compound, symmetry, method, remark, bulk modulus [GPa], experiment
MgCuAs, P63/mmc, DFT (PBEsol), -, 78, -
trigonal Zn2Hg2S3Se, "P3m1, no. 156", DFT (PBEsol), -, 63, -
B3 aluminium phosphide, -, AFQMC, -, 93, bulk modulus 95 GPa
orthorhombic Ga5ZnNb2, "Cmmm, no. 65", DFT (PBEsol), -, 139, -
GaAl2Ge, R3m, DFT (PBEsol), -, 66, -
tetragonal Al3Ni4Nb2Ge3, "I4/mmm, no. 139", DFT (PBEsol), -, 165, -
Be2Zn3S2Se3, R3m, PET-OMAD-S (machine-learned potential), -, 72, -
Y2ScAl6, P6/mmm, DFT (PBEsol), -, 82, -
hexagonal InZr4O2Se, "P-6m2, no. 187", DFT (PBEsol), -, 138, -
tetragonal Sr2TeH2, "I4/mmm, no. 139", DFT (PBEsol), -, 39, -
orthorhombic Ca2Sr2RbCs3As4, "Fmm2, no. 42", DFT (PBEsol), -, 21, -
ZnSe, Fm-3m, DFT (PBEsol), -, 84, "ZnSe (zincblende, F-43m): bulk modulus 62 GPa (ultrasonic)"
tetragonal GaGe2Sb, "I-42d, no. 122", DFT (PBEsol), -, 56, -
cubic Cu2Ti, "Fd-3m, no. 227", SevenNet-l3i5 (machine-learned potential), -, 140, -
hexagonal In2Ir, "P-62m, no. 189", PET-MAD-S 1.6 (machine-learned potential), -, 96, -
monoclinic HgCdSeS, "Cc, no. 9", DFT (PBEsol), -, 56, -
rhombohedral Al3PtTi2, "R-3m, no. 166", DFT (PBEsol), -, 148, -
trigonal V5Ta, "P-3m1, no. 164", DFT (PBEsol), -, 196, -
tetragonal AlPdCaSi2, "I-4m2, no. 119", optB88-vdW, -, 90, -
NaLiSn2F6, R3, PET-MAD-S 1.6 (machine-learned potential), -, 20, -
trigonal Mo2PtS3Se3, "P3m1, no. 156", rVV10, -, 47, -
tetragonal PbGe3, "P-4m2, no. 115", DFT (PBEsol), -, 51, -
Ga2Al3P2Sb3, R3m, DFT (PBEsol), -, 63, -
orthorhombic GaInCu2O4, "Pmma, no. 51", PET-OMat-S (machine-learned potential), -, 129, -
rhombohedral FeMnO3, "R3, no. 146", DFT (PBEsol), -, 142, -
SrCaNCl, P-6m2, PET-MAD-S 1.6 (machine-learned potential), -, 55, -
trigonal Sn2Cd2CaSr, "P3m1, no. 156", hybrid DFT (HSE06), -, 43, -
trigonal Cd2RaAs2, "P-3m1, no. 164", DFT (PBEsol), -, 50, -
rhombohedral As2S2Se, "R3m, no. 160", rev-vdW-DF2, -, 41, -
trigonal WZrN, "P31m, no. 157", DFT (PBEsol), -, 267, -
rhombohedral Sn4GeTe5, "R-3m, no. 166", DFT (PBEsol), -, 49, "Sn0.8Ge0.2Te (alloy, Fm-3m): bulk modulus 36.89 GPa (diamond-anvil synchrotron X-ray diffraction at room temperature)"
In2Te5(I), Cc, PET-MAD-S 1.6+D3(BJ) (machine-learned potential), doubtful, 19, -